Computed values

GGA-PBEsol predicts that AgRhCa$_2$N in #123 has an atomic volume of 19 Å³ per atom.
GFN1-xTB (tight binding) gives InAl$_3$P$_3$Bi in #156 an atomic volume of 26 Å³ per atom.
SCAN+rVV10 gives Sn$_2$Cu$_2$Ni$_3$Co in #69 an atomic volume of 13 Å³ per atom.
MACE-MPA-0 (machine-learned potential) gives GaIn$_2$Lu$_2$N$_5$ in #166 an atomic volume of 12 Å³ per atom.
AM05 predicts that OsFeSrO$_6$ in #149 (remark: doubtful) has an atomic volume of 13 Å³ per atom.
r²SCAN gives In$_3$Ti in #139 an atomic volume of 21 Å³ per atom.
r2SCAN+D3(BJ)+SOC predicts that In$_4$PBi$_3$ in #215 has an atomic volume of 35 Å³ per atom.
r²SCAN predicts that Cd$_2$HgS$_2$Te in #156 has an atomic volume of 29 Å³ per atom.
MACE-MPA-0 (machine-learned potential) predicts that In$_4$CuRh$_3$ in #123 has an atomic volume of 17 Å³ per atom.
HSE predicts that TaTiN in #129 has an atomic volume of 13 Å³ per atom.
HSE gives SnPb$_3$MgS$_5$ in #160 (-1.2% [0001] uniaxial strain) an atomic volume of 24 Å³ per atom.
BEEF-vdW predicts that Y3TaO7 in Cmcm has an atomic volume of 14 Å³ per atom. Experiment gives Y3TaO7 (C2221) a volume of 13.17 Å³/atom (diffraction).
optPBE-vdW gives CoIrMoW in #47 an atomic volume of 14 Å³ per atom.
r²SCAN predicts that LaAgTe$_2$ in #166 has an atomic volume of 32 Å³ per atom.
GGA-PBEsol gives AuK$_5$I$_2$Br$_2$ in #8 an atomic volume of 38 Å³ per atom.
GGA-PBEsol predicts that chalcopyrite GaAgS$_2$ in #122 has an atomic volume of 21 Å³ per atom. Experimentally, GaAgS2 (I-42d) has a volume of 21.30 Å³/atom (diffraction).